Calculated properties

Task: estimate the MS-B86bl result for GaCoMn$_{2}$ in P4/mmm.
Answer: calculated energy band gap 0.00 eV
Measurements on GaCoMn2 (F-43m) find a band gap of 0 eV (metallic, no gap).